Computed values

r2SCAN gives the neutral Hf vacancy (site 1 of 3) in ordered Hf2.5Zr0.5CN2 in P-3m1, No. 164 (calculated in a cell of 36 atoms) a density of states within about 0.4 eV of the Fermi level of 0.181 states/eV per atom.

HSE06 gives the (10-10) surface of FeCo4Pt in P6/mmm (13.8 Å film) (remark: doubtful: the cells may be in different spin or electronic states, so their differences needn't come from the stated change) a work function of 4.17 eV.

HSE06 gives Cr substituting for Ti in γ-TiAl in P4/mmm (1 in 16) a density of states within about 0.4 eV of the Fermi level of 0.559 states/eV per atom.

r2SCAN+rVV10 predicts that Bi5S8 in F-43m, No. 216 (remark: doubtful: the cell's symmetry or starting geometry may have kept it from a lower structure) has a density of states within about 0.4 eV of the Fermi level of 0.302 states/eV per atom.

HSE06+D3(BJ) gives a neutral Se antisite on the W site (next to 4 S and 2 Se) in ordered WS1.5Se0.5 in Imm2, No. 44 (calculated in a cell of 24 atoms) a theoretical widest gap near the Fermi level of 0.527 eV and a theoretical gap between filled and empty levels of 0.413 eV.

r2SCAN predicts that a TaVO4(0 0 1) slab in P21/c, No. 14 (film thickness 10.0 Å) has a surface energy of 1.47 J/m2.

PET-OMat-S+D3(BJ) (machine-learned potential) gives a neutral Hg antisite on the As site in HgK2Cs2As2 in R-3m, No. 166 (28-atom supercell, referenced to the pure elements) a formation energy of 1.43 eV.

r2SCAN gives Zn4K2SrRb5Ge4 in P1, No. 1 (intermediate pair) (remark: doubtful: the reference from which the result counts may be unsound) an interaction energy of the pair (negative for attraction) of -0.263 eV.

PBEsol gives a 2D sheet of NiPt3O8 an electron affinity of 6.31 eV.

HSE06 gives a neutral Si antisite on the Sn site in ordered Sn0.1Ge0.2Si0.7 in Imm2, No. 44 (calculated in a cell of 50 atoms) a theoretical widest gap near the Fermi level of 0.801 eV and a theoretical gap between filled and empty levels of 0.801 eV.

PBEsol predicts that SnRh in P-3m1, No. 164 has a density of states within about 0.4 eV of the Fermi level of 0.418 states/eV per atom.

r2SCAN+D3(BJ) gives a sheet of Bi2Sb2STe5 in P2/m (1 layer) an electron affinity of 4.38 eV.

BEEF-vdW gives Yb2Ni12As7 in P-6 a density of states within about 0.4 eV of the Fermi level of 0.616 states/eV per atom.

AM05 predicts that the neutral Y vacancy in InScYN3 in P4/nmm, No. 129 (48-atom supercell, referenced to the pure elements) (remark: doubtful: it includes the strain energy of another functional's geometry) has a formation energy of 8.89 eV.

r2SCAN predicts that a SnIn(0 0 1) slab in Pmmn, No. 59 (film thickness 6.7 Å) has a surface energy of 0.21 J/m2.

PET-OMat-S (machine-learned potential) gives the neutral Au vacancy in Cu3Au in P63/mmc, No. 194 (24-site supercell, μ_Au at the Au-rich limit) a formation energy of 1.55 eV.

HSE06 predicts that a Ni3Ca2O8(1 1 0) slab in C2/m, No. 12 (film thickness 15.0 Å) has a surface energy of 1.15 J/m2.

PBEsol gives an As dopant on an O site (site 1 of 4) in ordered LaTa0.5Nb0.5O4 in C2, No. 5 (1 of 16 replaced) a substitution energy of 7.35 eV.

r2SCAN predicts that an Ag dopant on a Bi site in tetragonal scheelite VBiO4 (1 of 4 replaced) has a lattice constant a of 5.057 Å, a lattice constant c of 12.15 Å, a mean distance from the doped site to its 8 nearest neighbours of 2.511 Å and a change in volume per atom of 1.555 %.

HSE06 predicts that a Cl dopant on a B site in AlB2-type ScB2 (1 of 16 replaced) has a density of states within about 0.4 eV of the Fermi level of 0.201 states/eV per atom.

HSE06 predicts that the (110) surface of Rb2NaNiF6 in Fm-3m (11.8 Å film) (remark: doubtful: the result may owe much to the strain of another method's geometry) has a theoretical band gap of 0.83 eV.

HSE06+D3 predicts that a sheet of KPb2C2O6F in P63/mmc (1 layer) has an electron effective mass of 1.41 m_e.

PBEsol gives MoBaO4 in P21/m, No. 11 a lowest optical phonon at the zone centre (negative if imaginary) of 47.30 cm⁻¹.

r2SCAN+D3(BJ) predicts that P substituting for S (site 4 of 4) in TaWV2S8 in P-6m2 (1 in 24) (remark: doubtful: it includes the strain energy of another functional's geometry) has a substitution energy of 1.93 eV.

r2SCAN predicts that an Al dopant on a Ge site in Zr5GeSb3 in P63/mcm, No. 193 (1 of 4 replaced) has a substitution energy of 0.69 eV.

Experimentally, undoped TaBiO4 (P-1) has a band gap of 2.77 eV (powder, UV-visible diffuse reflectance). DD-RSH-CAM predicts that a Pd dopant on a Ta site (site 1 of 2) in β-TaBiO4 (1 of 4 replaced) (remark: doubtful) has a theoretical widest gap near the Fermi level of 1.661 eV.

r2SCAN+SOC gives Nb5Ta4 in I4/mmm, No. 139 a theoretical band gap of 0.00 eV.

optB88-vdW predicts that Hg substituting for In (site 3 of 3) in In2AlAs3 in C2 (12.5% Hg) has a theoretical gap between filled and empty levels of 0.000 eV.

HSE06 gives an InCuCoSc(1 1 0) slab in F-43m, No. 216 (film thickness 8.8 Å) a density of states within about 0.2 eV of the Fermi level of 0.456 states/eV per atom, a spin polarisation near the Fermi level of -1.84 % and a largest spin moment on one atom of 1.844 μB.

HSE06 gives ordered Cd0.2Zn0.8S0.4Se0.6 in R3m, No. 160 a theoretical band gap of 2.30 eV.

PBEsol predicts that the (11-20) surface of KIrS2 in R-3m (3.7 Å film) has a theoretical band gap of 0.00 eV.

r2SCAN predicts that Sn3Ti3Zr2Hf in Amm2, No. 38 has a formation energy of -0.47 eV/atom.